compound; symmetry; system; theory; remark; result; observed
anatase titanium dioxide; I41/amd; -; TASK; -; computed E_g^dir 3.290 eV; smallest direct gap 3.98 eV (anatase, experiment quoted from earlier work)
tetragonal Li2MgGeTe4; I-4; under biaxial strain of +1% in the (001) plane; DFT-HSE06; -; computed E_g 1.89 eV; -
rhombohedral ordered Mg0.5Cd0.25Zn0.25O; R3m; -; r2SCAN+D4; -; harmonic mean of the directional hole effective masses 1.166 m_0; -
monoclinic ordered Al0.25Ga0.75P0.75As0.25; Pm; -; DFT (LDA); -; formation energy from the elements -0.42 eV atom⁻¹; -
monoclinic Hf2SnSe4Te2; C2/m; -; rVV10; -; K_0 31 GPa; -
rhombohedral LiAgCaPbBr6; R3; -; MACE-MPA-0 (machine-learned potential); -; "C44 5.68 GPa; Γ-point frequency of the computational cell's topmost phonon branch 203.3 cm-1; enthalpy of mixing ΔH_mix from the R3 end members Li2CaPbBr6 and Ag2CaPbBr6 2.754 meV per atom; VRH Poisson's ratio 0.383; longitudinal sound velocity v_l (polycrystalline) 2.596 km s⁻¹; polycrystalline transverse sound velocity 1.130 km s⁻¹"; -
orthorhombic VPd; Pmma; -; DFT (LDA); -; "DOS within ~0.2 eV of E_F 1.178 states/eV per atom; average v_F 2.821 10⁵ m/s"; -
CuNiGe4; R-3m; -; optPBE-vdW; -; mean atomic volume 17.0 A^3/atom; -
tetragonal ordered TaMoGe0.5Si0.5; P4mm; -; SevenNet-0 (machine-learned potential); -; mean atomic volume 16.1 A^3/atom; -
hexagonal Ti4NiGaC2; P-6m2; -; HSE12s; -; computed E_g 0.00 eV; -
monoclinic TlLiZn3O4; Cm; keeping the TlLiCd3O4 lattice; DFT-r2SCAN; without LO-TO splitting; highest optical phonon frequency at Γ 490 cm-1; -
tetragonal TiNi2Cu; P4/mmm; -; DFT-r2SCAN; -; formation energy from the elements -0.28 eV atom⁻¹; -
FeRh2In; P4/mmm; -; DFT-r2SCAN; -; mean atomic volume 14.9 A^3/atom; -
CsLu2F7; Cmmm; -; DFT-PBEsol; -; mean atomic volume 16.7 A^3/atom; -
HfSb2; P4/nmm; -; SevenNet-l3i5 (machine-learned potential); without LO-TO splitting; highest optical phonon frequency at Γ 135 cm-1; -
trigonal Ba3P6N8O6; P-3; -; SevenNet-0 (machine-learned potential); -; formation energy from the elements -1.64 eV atom⁻¹; -
hexagonal titanium diboride; -; +2.4% biaxial strain parallel to (10-10), zero out-of-plane strain; PET-MAD-S 1.6 (machine-learned potential); without LO-TO splitting; highest optical phonon frequency at Γ 786 cm-1; -
monoclinic Sc2GaN3; P21/m; -; DFT-r2SCAN; -; "ρ_calc 5.157 g/cm^3; average nearest-neighbor distance ⟨d_NN⟩ 2.180 Å; a 5.421 Å; lattice parameter b 3.130 Å; unit-cell parameter c 7.656 Å; β (conventional cell) 91.30 degrees"; -
tetragonal TaVTi4Ga2; I4/mmm; -; DFT-r2SCAN; without LO-TO splitting; highest optical phonon frequency at Γ 276 cm-1; -
tetragonal MgTi2Au3; P4/mmm; -; DFT-PBEsol; without LO-TO splitting; highest optical phonon frequency at Γ 243 cm-1; -
hexagonal YIr2Al3; P6/mmm; -; vdW-DF3-opt1; -; mean atomic volume 17.0 A^3/atom; -
hexagonal TiVS2Te2; P-6m2; -; rVV10; -; mean atomic volume 22.7 A^3/atom; -
tetragonal ScMgPt2Al; I-4m2; -; DFT-r2SCAN; -; formation energy from the elements -0.93 eV atom⁻¹; -
hexagonal barium nickelate; P63mc; +1.6% strain applied along the [1-100] axis; DFT-r2SCAN; doubtful; mean atomic volume 13.3 A^3/atom; unstrained BaNiO3 (P63mc): volume 13.20 Å³/atom (diffraction)